When orthorhombic strontium hafnium lead oxide Sr₂HfPbO₆ (space group Amm2) is calculated with HSE06@PBE, the calculated smallest direct gap is 3.065 eV.

When trigonal MoSTe (space group P3̄m1) (+1.6% biaxial strain in the (0001) plane) is calculated with LDA, the average volume per atom is 21.2 Å^3/atom.

When tetragonal ordered NaTa₀.₅Nb₀.₅O₃ (space group P4/mmm) is calculated with optB88-vdW (remark: doubtful), the reciprocal of the direction-averaged inverse hole effective mass is 1.633 m₀.

We ran LDA on In2Ga3N5 (space group R3m) and found that its average volume per atom is 12.8 Å^3/atom.

When orthorhombic iridium platinum silicide IrPtSi₂ (space group Pmm2) (on the lattice of IrNiSi2) is calculated with GGA-PBEsol, the D(E) averaged from about 0.4 eV below to about 0.4 eV above EF is 0.273 states/eV per atom.

When tetragonal Al₃PAs₂ (space group I4̄m2) (+3.6% uniaxial strain along [001], other dimensions held) is calculated with GGA-PBE, the E_strained − E_unstrained is 9.744 meV atom⁻¹ and the uniaxial stress (tension positive) is 3.851 GPa.

When monoclinic BiP₄TaO₁₀ (space group Pc) is calculated with HSE06@PBE, the calculated VBM–CBM gap is 2.59 eV.

When orthorhombic tungsten molybdenum silicide W₂MoSi₆ (space group Fmmm) is calculated with GGA-PBE (remark: doubtful), the D(E) averaged from about 0.2 eV below to about 0.2 eV above EF is 0.085 states/eV per atom.

We ran vdW-DF-cx on zinc-blende GaN (space group F-43m) and found that its Hill-averaged Poisson ratio is 0.263, its empirically estimated Vickers hardness is 15.85 GPa, its longitudinal wave velocity of the polycrystalline aggregate is 7.321 km s⁻¹, its transverse acoustic velocity vT in polycrystalline form is 4.154 km s⁻¹ and its θD^el is 610.5 K. In the lab, it shows a Knoop hardness of 1830 kgf/mm² (zincblende). In the lab, GaN (P63mc) shows a transverse speed of sound of 4.444 km/s (single crystal, average of measured single-crystal elastic constants) and a Debye temperature of 600 K (298 K). In the lab, GaN (wurtzite, P63mc) shows a Poisson's ratio of 0.23 and a longitudinal speed of sound of 8 km/s.

When rhombohedral magnesium zinc oxide Mg₄Zn₃O₇ (space group R3̄m) is calculated with SevenNet-l3i5 (machine-learned potential), the E_form is -2.10 eV atom⁻¹.

When tetragonal barium zirconium ruthenium oxide Ba₂ZrRuO₆ (space group P4/mmm) is calculated with GGA-PBE, the ρ_calc is 6.550 g cm⁻³, the average nearest-neighbor distance is 2.217 Å, the cell parameter a is 4.153 Å, the lattice parameter c is 8.275 Å and the average distance from the Ru site to its 6 nearest neighbors is 2.055 Å.

We ran MACE-MPA-0 (machine-learned potential) on tetragonal Ge₃NbO₈ (space group P4̄m2) and found that its E_form is -1.82 eV atom⁻¹.

When cubic perovskite KCdF₃ is calculated with GGA-PBE, the average volume per atom is 17.8 Å^3/atom. In experiments on KCdF3 (Pnma), the volume is 16.13 Å³/atom (diffraction).

We ran r²SCAN+rVV10 on orthorhombic In₂AlN₂Sb (space group Imm2) and found that its D(E) averaged from about 0.2 eV below to about 0.2 eV above EF is 0.174 states/eV per atom.

When monoclinic platinum palladium nickel silicide Pt₃Pd₄NiSi₈ (space group Pm) (-1.5% uniaxial strain along [100]) is calculated with WC, the D(E) averaged from about 0.4 eV below to about 0.4 eV above EF is 0.257 states/eV per atom.

We ran HSEsol on MgZnO2 (space group P-4m2) (at 15 GPa) and found that its calculated smallest direct gap is 3.911 eV. Measurements on MgZnO2 (alloy, P63mc) find a band gap of 4.5 eV (film).

We ran SevenNet-l3i5 (machine-learned potential) on rhombohedral gallium scandium oxide Ga₃ScO₆ (space group R3) (remark: without LO-TO splitting) and found that its highest optical phonon frequency at Γ is 635 cm^-1.

When SnGe3 (space group P-3m1) (-1.6% biaxial strain in the (0001) plane) is calculated with PET-OMat-S (machine-learned potential), the E_strained − E_unstrained is 5.235 meV atom⁻¹ and the mean in-plane stress σ∥ (positive = tensile) is -1.980 GPa.

When hexagonal intermetallic BaPt₅ (space group P6/mmm) (-1.5% biaxial strain in the (0001) plane) is calculated with r²SCAN, the cell parameter a is 5.500 Å, the lattice parameter c is 4.367 Å, the ρ_calc is 16.15 g cm⁻³, the average nearest-neighbor distance is 2.779 Å, the shortest center-to-vertex distance in the Pt coordination polyhedron is 2.700 Å and the longest Pt–neighbour distance in the first coordination sphere is 2.750 Å. As measured, unstrained BaPt5 (CaCu5 type, P6/mmm) has a density of 16.21 g/cm³ (X-ray density, X-ray powder diffraction). As measured, unstrained BaPt5 (P6/mmm) has a = 5.51, c = 4.34 Å (quoted from Pearson's handbooks).

We ran SevenNet-l3i5 (machine-learned potential) on tetragonal LaPt₂B₂C (space group I4/mmm) and found that its average volume per atom is 13.7 Å^3/atom.

We ran HSE06@PBE on hexagonal Y₂NF₂Br (space group P6̄m2) (at 4.5 GPa) and found that its calculated VBM–CBM gap is 4.03 eV.

We ran GGA-PBE on orthorhombic intermetallic NbMoRhCo (space group Pmmm) (at 7.5 GPa) and found that its average volume per atom is 14.0 Å^3/atom.

We ran GGA-PBEsol on an isolated sheet of tin platinum selenide SnPtSe₄ (+2% biaxial strain in its plane) and found that its lowest optical phonon frequency at Γ (imaginary shown as negative) is 77.15 cm^-1.

When hexagonal platinum sulfide PtS₂ (space group P6₃/mmc) is calculated with optB88-vdW, the calculated VBM–CBM gap is 0.00 eV. As measured, PtS2 (P-3m1) has a band gap of 0.95 eV (layer-type structure).